[PBE+D3] w-AlN: average volume per atom = 11 Å3/atom; vs measured: volume 10.43 Å³/atom (diffraction)
[EAM (force field)] TiMo in Cmmm, -0.5% isotropic strain within the (001) plane (remark: doubtful: it relaxed to a cell whose proportions differ from the given one's by over 8%): average volume per atom = 16 Å3/atom